DFT results

1. BaSrPt₂O₆ (P6̄m2, no. 187), under 7.5 GPa: HSE03 computed band gap 3.07 eV
2. ordered Hf₀.₅Zr₀.₅O₂ (Pc, no. 7): GW (G0W0@PBE) computed band gap 5.34 eV
3. KLi₂BN₂ (I4/mmm, no. 139), +0.5% (110) biaxial strain: r2SCAN computed band gap 4.07 eV
4. KBe2BO3F2 (R32), +0.8% uniaxial strain along [11-20]: HSE06@PBE computed band gap 8.03 eV [measured: unstrained KBe2BO3F2 (R32): optical gap 8.45 eV (UV absorption edge)]
5. Li₂MgMn₃O₈ (R3̄m, no. 166), ε_[0001] = +1.2%, uniaxial: PBEsol computed band gap 0.74 eV
6. InGaS₃ (R3̄, no. 148), ε_[0001] = +1.5%, uniaxial: HSE06@PBE computed band gap 0.99 eV [measured: unstrained InGaS3 (P61): band gap 2.73 eV (imaging spectroscopic ellipsometry)]
7. macedonite (PbTiO₃): WC computed band gap 1.66 eV
8. ordered GaAs₀.₂₅P₀.₇₅ (P4̄3m, no. 215), ε_[110] = +1.2%, uniaxial: HSE06@PBE computed band gap 1.84 eV [measured: GaAs0.25P0.75 (alloy, F-43m): band gap 2.12 eV (300 K, indirect, single-crystal epitaxial film, optical measurement)]
9. ZrSSe, sheet, using the PtSSe cell parameters: HSEsol computed band gap 0.97 eV
10. ordered Hf₀.₅Zr₀.₅C (R3̄m, no. 166), +3% (0001) biaxial strain: PBEsol computed band gap 0.00 eV
11. TaNbSe₅ (Cmcm, no. 63), under 3 GPa: r2SCAN computed band gap 0.00 eV
12. NiFe (P-6m2): revPBE computed band gap 0.00 eV
13. WS₂ (P6₃/mmc, no. 194), +2.4% (0001) biaxial strain: GFN1-xTB (tight binding) computed band gap 1.32 eV [measured: WS2 (layered van der Waals crystal, P63/mmc): band gap 1.4 eV (300 K, ionic liquid-gated ambipolar transistor transfer curves)]
14. GeSi3 (C2/m), +1.5% uniaxial strain along [100], other dimensions held: HSE06@PBE computed band gap 1.02 eV
15. TlGaSSe, sheet: revPBE computed band gap 1.02 eV
16. Ge3Si3N8 (Imm2): PBE0@PBE computed band gap 4.07 eV